Simulation summary

HSE06@PBE run on lithium niobium oxide (LiNbO₃), (101̄1)-oriented slab, thickness: approx. 9 Å finished: ionization energy = 8.52 eV
PBEsol run on WSSe, isolated sheet finished: calculated energy gap = 1.82 eV
r2SCAN run on AlGaHfMoO8 (space group Cm) (remark: doubtful) finished: reciprocal of the direction-averaged inverse hole effective mass = 6.190 m_e
PBE run on HfO2 (space group P42/nmc) finished: mean atomic volume = 11.2 A^3/atom; vs measured: HfO2 (P21/c): volume = 11.53 Å³/atom (diffraction)
PBE run on cubic ordered Ba₀.₅Sr₀.₅Hf₀.₅Ti₀.₅O₃ (space group F4̄3m, No. 216) finished: enthalpy of formation = -3.26 eV atom⁻¹
HSE06 run on InGa2Al3N6 (space group P1), neutral Ga vacancy (site 1 of 2), 24-atom cell finished: calculated ε(lowest unoccupied) − ε(highest occupied) = 0.726 eV, total spin moment ms of the cell = 3 μ_B, maximum local spin moment = 0.548 μ_B
LDA run on rhombohedral GeBi₂Se₂Te₂ (space group R3m, No. 160) finished: enthalpy of formation = -0.22 eV atom⁻¹
PBEsol run on GeSb2Te4, Pb substituting for Sb (site 2 of 2) in a sheet, 12.5% Pb (remark: doubtful) finished: total spin moment ms of the cell = 0.437 μ_B, maximum local spin moment = 0.034 μ_B